DFT results

alpha-CrSr2O4 by DFT (PBEsol) → volume per atom 13 A^3/atom [expt.: CrSr2O4 (Pna21): volume 14.80 Å³/atom (diffraction)]
Nb6Mg3O11 (space group #164), erbium on the magnesium site (Er_Mg) (4-fold site), 1 in 6 by r²SCANh (remark: doubtful) → M_tot per cell 2.5 μB, maximum site-projected spin moment 2.925 μB
tetragonal NbSrO3, neutral interstitial oxygen (O_i), 30-atom cell by r2SCAN meta-GGA → mean density of states in a window of roughly ±0.4 eV centred on E_F 0.231 states/eV per atom
MnSc3Mg2S8 (space group #166), sodium on the magnesium site (Na_Mg), 1 in 4 by r2SCAN meta-GGA → mean density of states in a window of roughly ±0.4 eV centred on E_F 0.100 states/eV per atom, spin polarisation in the vicinity of the Fermi level 93.63 %, M_tot per cell 7 μB, maximum site-projected spin moment 3.928 μB
SnCs2Cl2I2 (space group #139), neutral chlorine vacancy defect (Vac_Cl), 35-atom cell by DFT (PBEsol) (remark: doubtful) → M_tot per cell 0.498 μB, maximum site-projected spin moment 0.070 μB
LaHI2, neutral lanthanum vacancy defect (Vac_La) in a sheet, 64-atom cell by DFT (PBEsol) → M_tot per cell 3 μB, maximum site-projected spin moment 0.457 μB
Al2Pt3La (space group #191), neutral interstitial aluminum (Al_i), 36-atom cell by r2SCAN meta-GGA → largest displacement of a host atom 0.877 angstrom
Y4SbP2Bi (space group #123) by HSE06 hybrid DFT → mean density of states in a window of roughly ±0.4 eV centred on E_F 0.063 states/eV per atom
InNiCoHf(110) surface (space group #216), 4.4 Å film by DFT (PBEsol) → work function Φ 4.0 eV
ScAuIn (space group P-62m), neutral Sc vacancy, 27-atom cell by HSE12 → mean density of states in a window of roughly ±0.4 eV centred on E_F 0.307 states/eV per atom
In2PtSc(100) surface (space group #139), 6.7 Å film by SevenNet-0 (machine-learned potential) → surface energy σ 0.8 J/m²
AlZn2Pt (space group #194), tin on the aluminum site (Sn_Al), 1 in 8 by AM05 (remark: doubtful: it includes the strain energy of another functional's geometry) → substitutional energy 1.1 eV
ZnHgMgTe3(010) surface (space group #8), 6.7 Å film by DFT (PBEsol) → ionization potential (IP) 5.3 eV
ordered LaP0.2Sb0.8 (space group #139) by r²SCAN+D4 → mean density of states in a window of roughly ±0.2 eV centred on E_F 0.071 states/eV per atom
VInO4, (001)-oriented slab, about 7 Å thick, with S for the outermost O by DFT-LDA → mean density of states in a window of roughly ±0.2 eV centred on E_F 0.404 states/eV per atom, spin polarisation in the vicinity of the Fermi level 36.48 %, maximum site-projected spin moment 0.918 μB
CuRhTi (space group #107) by DFT (PBEsol) → ΔE_f -0.5 eV atom⁻¹
super-Cmcm InSb, silver on the indium site (Ag_In) (site 2 of 2), 1 in 12 by DFT (PBEsol) → lattice parameter a 5.985 angstrom, lattice constant b 6.101 angstrom, lattice parameter c 17.68 angstrom, average distance from the dopant site to its 8 nearest neighbors 3.083 angstrom, volume change per atom -1.271 %
AlCoGe(100) surface (space group #129), 9.7 Å film by SOGGA → mean density of states in a window of roughly ±0.2 eV centred on E_F 0.566 states/eV per atom, maximum site-projected spin moment 0.000 μB
Ga6NAs4Sb (space group #8), neutral interstitial gallium (Ga_i), 36-atom cell, from the pure elements by HSE06 hybrid DFT (remark: doubtful: it includes the strain energy of another functional's geometry) → defect formation energy 0.7 eV
InAuPt2La3Mg2 (space group #38) by MACE-MPA-0 (machine-learned potential) (remark: without LO-TO splitting) → highest-frequency Γ mode without LO–TO splitting 233 1/cm
CoNiCuAl2 (space group P3m1) by DFT (PBEsol) → minimum optical phonon frequency ω_min at the Γ point (imaginary modes negative) 144.1 1/cm
AlRuLa2O6(11-20) surface (space group #148), 11.1 Å film by r2SCAN meta-GGA → net magnetic moment μ 0.1 μ_B/atom
Sn2CdPbSe2S2 (space group #12) by PET-MAD-S 1.6 (machine-learned potential) → volume per atom 26 A^3/atom
Al6Co5Ir(010) surface (space group #65), 6.1 Å film by DFT (PBEsol) → work function Φ 4.9 eV